GGA-PBE run on CoIrSrAs2 [P3_221] finished: maximum atom-resolved spin moment = 0.000 μB
MACE-MPA-0 (machine-learned potential) run on Hf2SrBaO6 [Fm-3m] finished: Voigt–Reuss–Hill shear modulus = 98.65 GPa, VRH Young's modulus = 246.1 GPa, stiffness matrix element C11 = 316.9 GPa, stiffness matrix element C12 = 84.76 GPa, stiffness matrix element C44 = 88.49 GPa, Poisson's ratio (Voigt–Reuss–Hill average) = 0.247
GGA-PBEsol run on AlCuCo [F-43m] finished: formation enthalpy = 0.23 eV atom⁻¹
HSE06 run on half-Heusler NiTiSi finished: theoretical minimum direct energy gap = 1.801 eV
r²SCAN run on FeW [Cmmm], -2.4% biaxial strain in the (001) plane finished: N(E) within ~0.4 eV of E_F = 0.639 states/eV per atom, maximum atom-resolved spin moment = 2.380 μB
SevenNet-0+D3(BJ) (machine-learned potential) run on In2Ga3N5 [R3m], -3.6% biaxial strain in the (0001) plane, other dimensions held finished: strain energy E_s = 42.27 meV/atom, mean in-plane stress σ_∥ (positive = tensile) = -15.56 GPa
GGA-PBEsol run on GaAl3P3As [Cm], +2% biaxial strain in the (001) plane finished: volume = 21.5 Å3/atom
MACE-MPA-0 (machine-learned potential) run on AlGaAg2S4 [I-4] finished: Voigt–Reuss–Hill shear modulus = 18.67 GPa, VRH Young's modulus = 50.58 GPa, stiffness matrix element C11 = 74.89 GPa, stiffness matrix element C12 = 54.04 GPa, stiffness matrix element C13 = 50.39 GPa, stiffness matrix element C33 = 66.05 GPa
RPBE+D4 run on AlAs [F-43m], on the lattice of AlP finished: theoretical minimum direct energy gap = 3.245 eV [experiment: unstrained AlAs (F-43m): smallest direct gap 3.13 eV]
HSE06 run on Pb4S2SeTe, freestanding sheet finished: theoretical energy band gap = 1.56 eV
r²SCAN run on antifluorite Mg2Ge [Fm-3m], at 2 GPa finished: electron effective mass = 0.24 m_e [experiment: Mg2Ge (Fm-3m) at ambient pressure: electron mass 0.18 m_e (quoted in a review)]
vdW-DF run on ZnSnO2 [P4mm] finished: formation enthalpy = -1.38 eV atom⁻¹
HSE06 run on RuTiCa2O6 [Pmm2] (remark: doubtful) finished: net magnetization = 0.20 μ_B/atom
LDA run on MoTaS4 [P-6m2], +2.4% biaxial strain in the (0001) plane finished: N(E) within ~0.2 eV of E_F = 0.412 states/eV per atom
GGA-PBEsol run on WVCO [P3m1] finished: formation enthalpy = -0.55 eV atom⁻¹
GGA-PBE run on Ni4GeSi3 [Pm], +1.6% uniaxial strain along [001] finished: theoretical energy band gap = 0.00 eV